According to r²SCAN, Zr$_{5}$VC$_{6}$ (space group P$\bar{3}$m1) (with the lattice vectors of Ta$_{5}$VC$_{6}$) has a resistivity from phonons at 300 K (in the basal plane) of 57.96 μΩ cm, a resistivity from phonons at 300 K (along c) of 46.00 μΩ cm, an electron-phonon coupling constant λ of 0.453 and an electrons' mean free path at 300 K of 5.818 nm.

According to PBEsol, Ti$_{4}$GePN$_{2}$ (space group P$\bar{6}$m2) (with the lattice vectors of V$_{4}$GePN$_{2}$) has a resistivity from phonons at 300 K (in the basal plane) of 12.84 μΩ cm, a resistivity from phonons at 300 K (along c) of 29.55 μΩ cm, an electron-phonon coupling constant λ of 0.271 and an electrons' mean free path at 300 K of 9.932 nm.

According to r²SCAN, PtAu3 (space group P-6m2) has a resistivity from phonons at 300 K (in the basal plane) of 4.128 μΩ cm, a resistivity from phonons at 300 K (along c) of 5.727 μΩ cm, an electron-phonon coupling constant λ of 0.266 and an electrons' mean free path at 300 K of 23.93 nm.

In the lab, Ag0.25Zn0.75 (alloy, P63/mmc) shows an electron–phonon coupling constant of 0.312. At the PBEsol level, Zn$_{3}$Ag (space group P$\bar{6}$m2) shows a resistivity from phonons at 300 K (in the basal plane) of 6.369 μΩ cm, a resistivity from phonons at 300 K (along c) of 5.338 μΩ cm, an electron-phonon coupling constant λ of 0.354 and an electrons' mean free path at 300 K of 17.31 nm.

According to r²SCAN, Sc$_{2}$SbSe (space group P$\bar{6}$m2) has a resistivity from phonons at 300 K (in the basal plane) of 29.73 μΩ cm, a resistivity from phonons at 300 K (along c) of 22.07 μΩ cm, an electron-phonon coupling constant λ of 0.234 and an electrons' mean free path at 300 K of 8.109 nm.

At the r²SCAN level, TaNiSi (space group F$\bar{4}$3m) (biaxially strained by +2% in the (001) plane, cell otherwise fixed) (remark: doubtful) shows a resistivity from phonons at 300 K (in the basal plane) of 76.09 μΩ cm, a resistivity from phonons at 300 K (along c) of 72.41 μΩ cm, an electron-phonon coupling constant λ of 1.147 and an electrons' mean free path at 300 K of 1.437 nm.

According to r²SCAN, Zn3Ru (space group P63/mmc) has a resistivity from phonons at 300 K (in the basal plane) of 36.38 μΩ cm, a resistivity from phonons at 300 K (along c) of 14.76 μΩ cm, an electron-phonon coupling constant λ of 0.523 and an electrons' mean free path at 300 K of 6.647 nm.

According to r²SCAN, Pt$_{3}$Ni$_{3}$Ge$_{2}$Si (space group P$\bar{6}$2m) has a resistivity from phonons at 300 K (in the basal plane) of 25.13 μΩ cm, a resistivity from phonons at 300 K (along c) of 20.80 μΩ cm, an electron-phonon coupling constant λ of 0.298 and an electrons' mean free path at 300 K of 8.693 nm.

At the r²SCAN level, TaRhNiCu (space group I$\bar{4}$m2) shows a resistivity from phonons at 300 K (in the basal plane) of 16.40 μΩ cm, a resistivity from phonons at 300 K (along c) of 7.644 μΩ cm, an electron-phonon coupling constant λ of 0.222 and an electrons' mean free path at 300 K of 9.916 nm.

At the r²SCAN level, HfInSe (space group P4/nmm) shows a resistivity from phonons at 300 K (in the basal plane) of 15.16 μΩ cm, a resistivity from phonons at 300 K (along c) of 190.2 μΩ cm, an electron-phonon coupling constant λ of 0.457 and an electrons' mean free path at 300 K of 9.511 nm.

In the lab, RhPdO2 (R-3m) shows a resistivity of 10 μΩ cm (in the basal plane, 300 K, ion-beam-patterned bar). At the PBEsol level, RhPdO$_{2}$ (space group R$\bar{3}$m) shows a resistivity from phonons at 300 K (in the basal plane) of 6.788 μΩ cm, a resistivity from phonons at 300 K (along c) of 943.3 μΩ cm, an electron-phonon coupling constant λ of 0.097 and an electrons' mean free path at 300 K of 25.77 nm.

At the PBEsol level, ZrTi$_{2}$Ga$_{4}$ (space group I4/mmm) shows a resistivity from phonons at 300 K (in the basal plane) of 49.92 μΩ cm, a resistivity from phonons at 300 K (along c) of 22.28 μΩ cm, an electron-phonon coupling constant λ of 0.409 and an electrons' mean free path at 300 K of 3.939 nm.

At the r²SCAN level, TiNiSi (space group P4/nmm) shows a resistivity from phonons at 300 K (in the basal plane) of 32.12 μΩ cm, a resistivity from phonons at 300 K (along c) of 38.58 μΩ cm, an electron-phonon coupling constant λ of 0.168 and an electrons' mean free path at 300 K of 8.840 nm.

At the r²SCAN level, Nb$_{4}$ZnC$_{2}$P (space group P$\bar{6}$m2) shows a resistivity from phonons at 300 K (in the basal plane) of 32.47 μΩ cm, a resistivity from phonons at 300 K (along c) of 32.16 μΩ cm, an electron-phonon coupling constant λ of 0.315 and an electrons' mean free path at 300 K of 7.382 nm.

At the r²SCAN level, HfNbN$_{2}$ (space group P$\bar{3}$m1) (2/2 superlattice) shows a resistivity from phonons at 300 K (in the basal plane) of 67.82 μΩ cm, a resistivity from phonons at 300 K (along c) of 63.46 μΩ cm, an electron-phonon coupling constant λ of 0.368 and an electrons' mean free path at 300 K of 5.009 nm.

At the r²SCAN level, HfCuAl$_{5}$ (space group P4/mmm) shows a resistivity from phonons at 300 K (in the basal plane) of 21.30 μΩ cm, a resistivity from phonons at 300 K (along c) of 25.30 μΩ cm, an electron-phonon coupling constant λ of 0.746 and an electrons' mean free path at 300 K of 5.678 nm.

At the PBEsol level, LaRhGe (space group I41md) (remark: doubtful) shows a resistivity from phonons at 300 K (in the basal plane) of 267.5 μΩ cm, a resistivity from phonons at 300 K (along c) of 172.8 μΩ cm, an electron-phonon coupling constant λ of 1.971 and an electrons' mean free path at 300 K of 1.711 nm.

According to PBEsol, HfZr2Zn3 (space group P4/mmm) (remark: doubtful) has a resistivity from phonons at 300 K (in the basal plane) of 28.84 μΩ cm, a resistivity from phonons at 300 K (along c) of 32.48 μΩ cm, an electron-phonon coupling constant λ of 0.091 and an electrons' mean free path at 300 K of 18.14 nm.

At the r²SCAN level, LiRu$_{2}$B$_{2}$ (space group P4/mbm) shows a resistivity from phonons at 300 K (in the basal plane) of 33.65 μΩ cm, a resistivity from phonons at 300 K (along c) of 47.88 μΩ cm, an electron-phonon coupling constant λ of 0.502 and an electrons' mean free path at 300 K of 4.800 nm.

At the r²SCAN level, MoIrZn (space group P4mm) shows a resistivity from phonons at 300 K (in the basal plane) of 14.34 μΩ cm, a resistivity from phonons at 300 K (along c) of 32.21 μΩ cm, an electron-phonon coupling constant λ of 0.499 and an electrons' mean free path at 300 K of 9.724 nm.

At the r²SCAN level, V2PdN (space group R-3m) shows a resistivity from phonons at 300 K (in the basal plane) of 22.69 μΩ cm, a resistivity from phonons at 300 K (along c) of 49.48 μΩ cm, an electron-phonon coupling constant λ of 0.794 and an electrons' mean free path at 300 K of 2.961 nm.

At the r²SCAN level, SrAu$_{3}$Ag$_{2}$ (space group P6/mmm) shows a resistivity from phonons at 300 K (in the basal plane) of 21.45 μΩ cm, a resistivity from phonons at 300 K (along c) of 9.156 μΩ cm, an electron-phonon coupling constant λ of 0.470 and an electrons' mean free path at 300 K of 9.573 nm.

According to PBEsol, Zr$_{6}$CN$_{5}$ (space group P$\bar{3}$m1) (with the lattice vectors of Ti$_{6}$CN$_{5}$) has a resistivity from phonons at 300 K (in the basal plane) of 6.112 μΩ cm, a resistivity from phonons at 300 K (along c) of 7.625 μΩ cm, an electron-phonon coupling constant λ of 0.454 and an electrons' mean free path at 300 K of 12.89 nm.

At the r²SCAN level, Y3PdAl5 (space group P-62m) shows a resistivity from phonons at 300 K (in the basal plane) of 23.73 μΩ cm, a resistivity from phonons at 300 K (along c) of 23.49 μΩ cm, an electron-phonon coupling constant λ of 0.200 and an electrons' mean free path at 300 K of 11.64 nm.

At the r²SCAN level, NbPd$_{6}$Zn (space group P4/mmm) shows a resistivity from phonons at 300 K (in the basal plane) of 14.67 μΩ cm, a resistivity from phonons at 300 K (along c) of 35.94 μΩ cm, an electron-phonon coupling constant λ of 0.200 and an electrons' mean free path at 300 K of 15.89 nm.

At the r²SCAN level, CaScPt$_{2}$Ga$_{2}$ (space group P$\bar{3}$m1) (with the lattice vectors of SrScPt$_{2}$Ga$_{2}$) shows a resistivity from phonons at 300 K (in the basal plane) of 20.91 μΩ cm, a resistivity from phonons at 300 K (along c) of 58.96 μΩ cm, an electron-phonon coupling constant λ of 0.585 and an electrons' mean free path at 300 K of 4.862 nm.

At the r²SCAN level, IrPd (space group P4/mmm) shows a resistivity from phonons at 300 K (in the basal plane) of 8.920 μΩ cm, a resistivity from phonons at 300 K (along c) of 8.677 μΩ cm, an electron-phonon coupling constant λ of 0.453 and an electrons' mean free path at 300 K of 6.337 nm.

At the PBEsol level, CoSe (space group P6$_{3}$/mmc) shows a resistivity from phonons at 300 K (in the basal plane) of 33.89 μΩ cm, a resistivity from phonons at 300 K (along c) of 26.35 μΩ cm, an electron-phonon coupling constant λ of 0.663 and an electrons' mean free path at 300 K of 2.768 nm.

At the r²SCAN level, Ta$_{2}$GaB (space group P6$_{3}$/mmc) shows a resistivity from phonons at 300 K (in the basal plane) of 16.20 μΩ cm, a resistivity from phonons at 300 K (along c) of 12.52 μΩ cm, an electron-phonon coupling constant λ of 0.202 and an electrons' mean free path at 300 K of 14.85 nm.

According to r²SCAN, AgCuAl$_{4}$ (space group P3m1) has a resistivity from phonons at 300 K (in the basal plane) of 5.249 μΩ cm, a resistivity from phonons at 300 K (along c) of 5.119 μΩ cm, an electron-phonon coupling constant λ of 0.337 and an electrons' mean free path at 300 K of 19.05 nm.

According to PBEsol, Ta$_{4}$GeSi (space group I422) (with the lattice vectors of Hf$_{4}$GeSi) has a resistivity from phonons at 300 K (in the basal plane) of 101.4 μΩ cm, a resistivity from phonons at 300 K (along c) of 55.75 μΩ cm, an electron-phonon coupling constant λ of 0.736 and an electrons' mean free path at 300 K of 2.473 nm.

At the r²SCAN level, Ba2Zn2SiGa (space group P-6m2) shows a resistivity from phonons at 300 K (in the basal plane) of 46.57 μΩ cm, a resistivity from phonons at 300 K (along c) of 836.8 μΩ cm, an electron-phonon coupling constant λ of 0.466 and an electrons' mean free path at 300 K of 3.826 nm.